Calculated properties

1. Ti2ZrN (C2/m): DFT-PBEsol volume per atom 14.7 Å^3/atom
2. Ga2Se2Te (I4_1md): DFT (LDA) volume per atom 27.4 Å^3/atom [experiment: volume = 28.26 Å³/atom (diffraction)]
3. In4As2PSb (I-4), under biaxial strain of +1% in the (001) plane: PET-MAD-S 1.6 (machine-learned potential) volume per atom 29.4 Å^3/atom
4. ScGeS (P4/nmm): rev-vdW-DF2 volume per atom 18.3 Å^3/atom
5. Zn2PdLa (R3m): AM05 volume per atom 20.0 Å^3/atom
6. Sr2IrCd (Cm), +1.5% biaxial strain in the (001) plane: MACE-MPA-0 (machine-learned potential) volume per atom 37.2 Å^3/atom
7. CuK3O2 (Ibam): SevenNet-l3i5 (machine-learned potential) volume per atom 20.8 Å^3/atom
8. CdCaSi (P4/nmm): PET-OMat-S (machine-learned potential) volume per atom 23.6 Å^3/atom
9. InZnScLu (I4/mmm), under biaxial strain of +3% in the (110) plane: HISS+SOC volume per atom 22.3 Å^3/atom
10. PbHf3C (Cmcm): DFT-r2SCAN volume per atom 18.8 Å^3/atom
11. ilmenite CdSnO3 (R-3), +1.5% uniaxial strain along [11-20]: DFT (LDA) volume per atom 12.8 Å^3/atom
12. RhPtMo2 (I4/mmm): MACE-MPA-0 (machine-learned potential) volume per atom 15.1 Å^3/atom
13. magnesium dibromide (R-3m): DFT (LDA) volume per atom 25.2 Å^3/atom
14. Cu2InPd3 (P-3m1): r2SCAN+D3(BJ) volume per atom 14.7 Å^3/atom
15. PdV5 (Cmmm), uniaxial strain ∥ [001]: -0.75%: MEAM (force field) (remark: doubtful: it relaxed to a cell whose proportions differ from the given one's by over 8%) volume per atom 14.1 Å^3/atom
16. MgTeSe4 (P2/c): DFT-PBEsol volume per atom 26.1 Å^3/atom
17. BiSF (Pnma): DFT (LDA) volume per atom 17.9 Å^3/atom
18. Zr4CdGa (I422), +1% uniaxial strain along [110]: DFT-HSE06 volume per atom 21.5 Å^3/atom
19. Sr3SSe2 (P-3m1): LAK volume per atom 30.4 Å^3/atom
20. SrAu2 (Fd-3m): DFT-r2SCAN volume per atom 23.0 Å^3/atom [experiment: SrAu2 (Imma): volume = 24.15 Å³/atom (diffraction)]
21. Cs3RbSe2 (P-4m2): optPBE-vdW volume per atom 49.2 Å^3/atom
22. Zn2PtBaGe (I4mm): DFT-HSE06 volume per atom 21.5 Å^3/atom
23. Zn2Hg4S3Se3 (P3m1): GAM volume per atom 27.8 Å^3/atom
24. HfTaGe (Fmmm): DFT-PBEsol volume per atom 17.5 Å^3/atom
25. AlIn5As2Sb4 (P3m1): MACE-MPA-0 (machine-learned potential) volume per atom 32.7 Å^3/atom
26. sodium metaborate (Cmc2_1), uniaxial strain ∥ [010]: -3%: DFT-PBEsol volume per atom 13.3 Å^3/atom [experiment: unstrained NaBO2 (R-3c): volume = 11.08 Å³/atom (diffraction)]
27. Ti2Cr3Mo (R-3m): HSEsol volume per atom 13.6 Å^3/atom
28. molybdenum(IV) selenide (Pnnm): DFT-PBEsol volume per atom 18.7 Å^3/atom
29. ZrNb2ReS8 (P3m1): r2SCAN+D3(BJ) volume per atom 19.8 Å^3/atom
30. AgPtMo6 (Pm-3): DFT-r2SCAN volume per atom 15.6 Å^3/atom
31. TiHf3C2N2 (Pmm2): DFT-r2SCAN volume per atom 11.6 Å^3/atom
32. AlHf2 (I4/mcm): PET-OMat-S (machine-learned potential) volume per atom 20.4 Å^3/atom